At the PBE level, SnGeSe2 in Cm shows a density ρ of 5.597 g cm⁻³, a mean nearest-neighbor separation of 2.740 Å, an a-axis length of 7.421 Å, a length of lattice vector b of 4.121 Å, a lattice parameter c of 7.158 Å and a β angle of the conventional unit cell of 108.8 °.
At the r2SCAN level, ordered Mg0.5Zn0.5O in Cmmm shows a density ρ of 4.092 g cm⁻³, a mean nearest-neighbor separation of 1.946 Å, an a-axis length of 7.766 Å, a length of lattice vector b of 7.781 Å, a lattice parameter c of 3.269 Å and a mean Mg-site bond distance (CN = 4) of 1.965 Å.
According to PBEsol, RbAuO2 in Cmcm has a density ρ of 6.089 g cm⁻³, a mean nearest-neighbor separation of 2.195 Å, an a-axis length of 4.715 Å, a length of lattice vector b of 12.08 Å, a lattice parameter c of 6.020 Å and a mean Rb-site bond distance (CN = 9) of 3.099 Å. In the lab, it shows a density of 6.2 g/cm³ (KCuO2 type, X-ray diffraction) and a = 4.56, b = 12.3, c = 5.96 Å (on the paper's own axes).
According to r2SCAN, Sc2TaNbO8 in P2 has a density ρ of 5.812 g cm⁻³, a mean nearest-neighbor separation of 1.951 Å, an a-axis length of 4.821 Å, a length of lattice vector b of 5.699 Å, a lattice parameter c of 5.114 Å and a β angle of the conventional unit cell of 91.28 °.
At the PBEsol level, BaZn2P2 in P-3m1 shows a density ρ of 5.130 g cm⁻³, a mean nearest-neighbor separation of 2.597 Å, an a-axis length of 4.099 Å, a lattice parameter c of 7.340 Å and a mean Zn-site bond distance (CN = 4) of 2.464 Å.
According to PBE, TiNiCoAl in P4mm has a density ρ of 6.256 g cm⁻³, a mean nearest-neighbor separation of 2.530 Å, an a-axis length of 2.986 Å, a lattice parameter c of 5.730 Å and a mean Ni-site bond distance (CN = 14) of 2.725 Å.
At the LDA level, Hg4BeTe5 in Imm2 shows a density ρ of 7.808 g cm⁻³, a mean nearest-neighbor separation of 2.643 Å, an a-axis length of 4.427 Å, a length of lattice vector b of 22.16 Å, a lattice parameter c of 6.285 Å and a mean Be-site bond distance (CN = 4) of 2.471 Å.
At the PBE level, Ga4P3As in P-4m2 shows a density ρ of 4.307 g cm⁻³, a mean nearest-neighbor separation of 2.401 Å, an a-axis length of 3.937 Å, a lattice parameter c of 11.11 Å and a mean Ga-site bond distance (CN = 4) of 2.409 Å.
According to rev-vdW-DF2, ordered GeS0.25Se0.75 in Cm has a density ρ of 5.100 g cm⁻³, a mean nearest-neighbor separation of 2.523 Å, an a-axis length of 8.695 Å, a length of lattice vector b of 7.693 Å, a lattice parameter c of 11.72 Å and a β angle of the conventional unit cell of 111.7 °.
According to PBE, ZrGeSiN4 in Pm has a density ρ of 4.373 g cm⁻³, a mean nearest-neighbor separation of 1.824 Å, an a-axis length of 8.127 Å, a length of lattice vector b of 3.149 Å, a lattice parameter c of 8.214 Å and a β angle of the conventional unit cell of 116.4 °.
According to PBE+D3(BJ), Ag4C2N3F3 in P-62m has a density ρ of 5.004 g cm⁻³, a mean nearest-neighbor separation of 1.672 Å, an a-axis length of 5.090 Å and a mean Ag-site bond distance (CN = 3) of 2.360 Å.
According to r2SCAN, rock salt germanium carbide has a density ρ of 6.851 g cm⁻³, a mean nearest-neighbor separation of 2.173 Å, an a-axis length of 4.345 Å and a shortest interatomic distance involving Ge of 2.173 Å.
At the r2SCAN+D3(BJ) level, Sb4S3Se3 in P2/m shows a density ρ of 5.211 g cm⁻³, a mean nearest-neighbor separation of 2.717 Å, an a-axis length of 6.822 Å, a length of lattice vector b of 3.953 Å, a lattice parameter c of 9.692 Å and a β angle of the conventional unit cell of 90.88 °.
According to PBEsol, wurtzite silver(I) bromide has a density ρ of 5.394 g cm⁻³, a mean nearest-neighbor separation of 2.655 Å, an a-axis length of 4.357 Å, a lattice parameter c of 7.031 Å and a mean Br-site bond distance (CN = 4) of 2.658 Å. In the lab, AgBr (bromyrite, Fm-3m) shows a density of 6.473 g/cm³ (298 K).
According to PBE+D3(BJ), AlB3N3As in Pmm2 has a density ρ of 2.087 g cm⁻³, a mean nearest-neighbor separation of 1.512 Å, an a-axis length of 2.593 Å, a length of lattice vector b of 6.831 Å, a lattice parameter c of 7.920 Å and a mean first-shell distance ⟨R⟩ for the As site of 2.105 Å.
According to PBEsol, Ba3LaTaAl3O12 in Amm2 has a density ρ of 6.891 g cm⁻³, a mean nearest-neighbor separation of 2.093 Å, an a-axis length of 3.951 Å, a length of lattice vector b of 11.07 Å, a lattice parameter c of 11.07 Å and a mean Ba-site bond distance (CN = 12) of 2.804 Å.
At the PBE level, PdPtSi in P-62m shows a density ρ of 12.43 g cm⁻³, a mean nearest-neighbor separation of 2.458 Å, an a-axis length of 6.459 Å, a lattice parameter c of 3.656 Å and a mean Pt-site bond distance (CN = 4) of 2.455 Å.
At the PBEsol level, AsCuS2 in P3m1 shows a density ρ of 4.747 g cm⁻³, a mean nearest-neighbor separation of 2.305 Å, an a-axis length of 3.674 Å, a lattice parameter c of 6.063 Å and a mean As-site bond distance (CN = 6) of 2.589 Å.
According to r2SCAN, TaNb5P6 in P-6 has a density ρ of 6.380 g cm⁻³, a mean nearest-neighbor separation of 2.441 Å, an a-axis length of 6.181 Å, a lattice parameter c of 6.539 Å and a mean P-site bond distance (CN = 5) of 2.495 Å.
According to PBEsol, Hf2VN3 in Immm (spins alternating (001) planes) has a density ρ of 11.74 g cm⁻³ and a mean nearest-neighbor separation of 2.174 Å.
According to PBEsol, SiO2 (silicon dioxide) in I41/amd (at 9 GPa) has a density ρ of 3.985 g cm⁻³, a mean nearest-neighbor separation of 1.754 Å and a shortest interatomic distance involving Si of 1.754 Å. When SiO2 (phase not stated) at ambient pressure is measured, the density is 2.65 g/cm³ (crystalline).
According to PBEsol, LaFeO3 (lanthanum orthoferrite) in Pm-3m has a density ρ of 7.292 g cm⁻³, a mean nearest-neighbor separation of 2.063 Å, an a-axis length of 3.809 Å and a mean Fe-site bond distance (CN = 6) of 1.905 Å. In experiments on LaFeO3 (perovskite, Pnma), the density is 6.631 g/cm³ (from unit-cell volume).
According to LDA, K2SeO in P63mc has a density ρ of 3.216 g cm⁻³, a mean nearest-neighbor separation of 2.340 Å, an a-axis length of 4.618 Å and a mean first-shell distance ⟨R⟩ for the K site of 3.002 Å.
According to PBE, rock salt hafnium mononitride (+1.5% biaxial strain in the (001) plane) has a density ρ of 13.27 g cm⁻³, a mean nearest-neighbor separation of 2.261 Å, a min. N–1NN distance of 2.261 Å, a distance from nitrogen to the furthest atom in its first coordination sphere of 2.308 Å and a strain component in the direction normal to (001) of -0.546 %. Experiment gives unstrained HfN (Fm-3m) a density of 14 g/cm³.